DFT results

In₂Al₃PAs₄ (space group Cm)
functional: LDA
remark: doubtful: it includes the strain energy of another functional's geometry
E_f: -0.37 eV per atom

Co₃NiSi₈ (space group C2/m), (001) in-plane biaxial strain of -0.5%
functional: PBEsol
distance from nickel to the furthest atom in its first coordination sphere: 2.334 Å
out-of-plane strain ε_⊥ for the (001) orientation: 0.534 %

Pd₄GeSi₃ (space group Pm)
functional: PET-OMat-S (machine-learned potential)
remark: without LO-TO splitting
highest optical phonon frequency at Γ: 352 1/cm

Cr₃Ge (space group Pm3̄m), (111) in-plane biaxial strain of -2.25%
functional: PBEsol+SOC
remark: doubtful: the average over energy may be far from the value at the Fermi level itself, and can even change the other way
density of electronic states g(E) within roughly 0.2 eV on either side of the Fermi level: 1.373 states/eV per atom

HfTaN2 (space group R3m)
functional: PBEsol
crystal density: 11.73 g/cm^3
⟨d_NN⟩: 2.048 Å
a-axis length: 3.388 Å
lattice parameter c: 16.55 Å
average of the 4 shortest interatomic distances from the Ta site: 2.046 Å

Pd2CuIn (space group P-6m2), at 4 GPa
functional: LDA
density of electronic states g(E) within roughly 0.2 eV on either side of the Fermi level: 0.505 states/eV per atom

W₂CrO₉ (space group P4/mmm)
functional: PET-OMat-S (machine-learned potential)
remark: without LO-TO splitting
highest optical phonon frequency at Γ: 869 1/cm

Al3PN2 (space group Cmc21), -3% uniaxial strain along [001]
functional: CHGNet 0.3.0 (machine-learned potential)
strain energy: 3.892 meV atom⁻¹
uniaxial tensile stress (negative in compression): -3.006 GPa

cubic strontium titanium oxide (space group Pm3̄m)
functional: LDA
cell volume per atom: 11.5 Å^3/atom
measured: volume = 11.91 Å³/atom (diffraction)

Cd3Zn3S4Se2 (space group P3m1)
functional: Stillinger-Weber (force field)
cell volume per atom: 23.2 Å^3/atom

MgSnN2 (space group P3m1)
functional: PET-OMat-S+D3(BJ) (machine-learned potential)
remark: without LO-TO splitting
highest optical phonon frequency at Γ: 646 1/cm

EuPtAlZn₂ (space group Imm2)
functional: MACE-MPA-0 (machine-learned potential)
cell volume per atom: 19.7 Å^3/atom

Ta₄C₅ (space group I4/m)
functional: PW91
density of electronic states g(E) within roughly 0.2 eV on either side of the Fermi level: 0.377 states/eV per atom

TiGe₂O₆ (space group C2), (010) in-plane biaxial strain of -3%
functional: r2SCAN
remark: doubtful
hole conductivity effective mass (directional harmonic mean): 4.203 m₀

ZrTi₃O₈ (space group Cm), (010) in-plane biaxial strain of +2%
functional: PBEsol
a-axis length: 10.76 Å
unit-cell parameter b: 3.774 Å
lattice parameter c: 7.802 Å
crystal density: 4.069 g/cm^3
⟨d_NN⟩: 1.925 Å
minimum first-shell distance around Ti: 1.867 Å

Zn4SnSiO8 (space group F-43m)
functional: rigid-ion Morse (force field)
v_L (polycrystal): 6.061 km/s
transverse wave speed c_T in a polycrystalline solid: 2.917 km/s
θ_D from elastic constants: 446.3 K